| Formula | Space group | Case | Theory | Remark | Result | experiment |
|---|---|---|---|---|---|---|
| rock-salt MgSe | - | uniaxial strain ∥ [001]: +2.4% | LDA (VWN) | - | calculated smallest direct gap 2.132 eV | unstrained MgSe (zincblende, F-43m): band gap 4.0 eV |
| Ru₂O₅ | C2/m | - | DFT (r2SCAN) | - | wavenumber of the lowest-lying optical phonon at the Brillouin zone centre (negative if imaginary) 170.3 1/cm | - |
| MoCu2Ni | P4/mmm | on the lattice of MoRu2Ni | r²SCAN+rVV10 | - | calculated bandgap 0.0 eV | - |
| SnHg4S2Te3 | Cm | - | DFT-PBEsol | - | mean first-shell distance at the Hg site 2.937 angstrom | - |
| Sc2O2S | P-3m1 | - | MACE-MPA-0+D3(BJ) (machine-learned potential) | - | Hill-averaged shear modulus GH 73.45 GPa; E_VRH 185.3 GPa; stiffness matrix element C11 222.8 GPa; stiffness matrix element C12 91.57 GPa; stiffness matrix element C13 75.99 GPa; stiffness matrix element C33 230.8 GPa | - |
| Ba₂Mg₂SeS₃ | Pmm2 | - | DFT-PBEsol | - | wavenumber of the lowest-lying optical phonon at the Brillouin zone centre (negative if imaginary) 48.03 1/cm; average electronic part of the relative permittivity 5.384; n∞ (orientational average) 2.320 | - |
| Mg₃ZnZr₄Bi₄ | I4mm | - | rev-vdW-DF2 | - | electronic density of states near the Fermi level (within about 0.4 eV) 0.459 states/eV per atom | - |
| NiCuAg₂ | C2/m | - | hybrid DFT (HSE06) | doubtful: the cell isn't fully relaxed | net magnetic moment μ 0.2 Bohr magnetons per atom | - |
| HgTe | F-43m | uniaxial strain ∥ [110]: -0.5% | DFT (r2SCAN) | - | cell volume per atom 36 Å^3/atom | unstrained HgTe (F-43m): volume 34.01 Å³/atom (diffraction) |
| Cs₂Pt | Fm-3m | - | hybrid DFT (HSE06) | - | cell volume per atom 47 Å^3/atom | - |
| TiSi3C4 | P3m1 | - | DFT-PBEsol | - | cell volume per atom 11 Å^3/atom | - |
| cubic Ca2Sn | Fm-3m | -1% uniaxial strain along [001] | DFT (r2SCAN) | - | energy difference ΔE with respect to the unstrained lattice 0.761 meV atom⁻¹; uniaxial stress (+ tensile, − compressive) -0.644 GPa | - |
| Zn₃AsClI₂ | Pm | - | GLLB-SC | - | mh* (harmonic average over directions) 0.330 m0 | - |
| Zr₄AuSnC₂ | P-6m2 | - | BEEF-vdW | - | ΔEf -0.8 eV/atom | - |
| SbNO | Cc | - | DFT (r2SCAN) | - | average electronic part of the relative permittivity 3.906; n∞ (orientational average) 1.976 | - |
| SO₂ | P2₁2₁2₁ | - | HSE06+D3(BJ) | - | calculated bandgap 4.3 eV | - |
| Al₄As₃Bi | P-43m | - | DFT (r2SCAN) | - | compression modulus 66 GPa | - |
| Hf₂NbV₅S₁₂ | P1 | biaxially strained by +2.4% in the (001) plane | DFT (r2SCAN) | - | energy difference ΔE with respect to the unstrained lattice 8.763 meV atom⁻¹; average in-plane normal stress (+ tensile, − compressive) 2.774 GPa | - |
| ZrCuGaAl | Pmmm | - | DFT (r2SCAN) | - | electronic density of states near the Fermi level (within about 0.2 eV) 0.343 states/eV per atom; mean Fermi speed 6.112 10⁵ m/s; Hill-averaged shear modulus GH 76.21 GPa; E_VRH 188.9 GPa; Poisson's ratio (Voigt–Reuss–Hill average) 0.239; longitudinal acoustic velocity (polycrystalline average) 5.852 km/s | - |
| rock-salt BaTe | - | +3% (110) biaxial strain, out-of-plane dimension fixed | DFT-PBEsol | - | nearest-neighbor distance averaged over all atoms 3.527 angstrom; minimum first-shell distance around Ba 3.527 angstrom; longest Ba bond length in the first coordination shell 3.579 angstrom | - |
| cubic CsCaBr₃ | - | uniaxial strain ∥ [001]: +0.5% | DFT-PBEsol | - | wavenumber of the lowest-lying optical phonon at the Brillouin zone centre (negative if imaginary) 28.68 1/cm | - |
| SnSiGe₄N₈ | Pm | - | DFT-PBEsol | - | cell volume per atom 13 Å^3/atom | - |
| CaNiN | P4₂/mmc | - | DFT-PBEsol | - | lattice parameter a 3.513 angstrom; cell parameter along the c axis 6.952 angstrom; theoretical density 4.366 g/cm^3; nearest-neighbor distance averaged over all atoms 1.995 angstrom | a = 3.581, c = 7.01 Å |
| Hf2ZrSe2Te4 | P3m1 | - | HSE06+D3(BJ) | - | cell volume per atom 27 Å^3/atom | - |